According to HSE06, Ta5NbAs2P4 (space group No. 1) has a theoretical energy band gap of 0.00 eV.

At the r2SCAN+D3(BJ) level, TiS3 (space group Cmcm) (+1.5% biaxial strain in the (010) plane) (remark: without LO-TO splitting) shows a highest Γ-point phonon frequency of 572 cm⁻¹. As measured, unstrained TiS3 (monoclinic, P21/m) has a highest zone-centre phonon of 556 cm⁻¹ (300 K, Raman spectroscopy).

According to TPSS, IrRh2Al3 (space group No. 123) has a mean atomic volume of 13.4 Å3/atom.

According to r²SCAN, MgAl2O4 spinel (space group No. 227) (uniaxial strain ε = -1% along [110]) has a strain energy of 0.855 meV atom⁻¹ and a stress along the uniaxial loading direction (positive for tension) of -2.918 GPa.

At the HISS level, Zr2HgI2Br2 (space group No. 12) shows a theoretical energy band gap of 1.11 eV.

According to PET-MAD-S 1.6 (machine-learned potential), Fr2Na3Br5 (space group No. 12) has an E_form of -1.91 eV atom⁻¹.

According to PBEsol, wurtzite ZnS (+1.5% shear, axes [0001] and [1-100]) has a strain energy of 0.388 meV atom⁻¹ and a shear stress component of 0.429 GPa.

According to LDA, RuCuGaAl (space group F-43m) has an E_form of -0.30 eV atom⁻¹.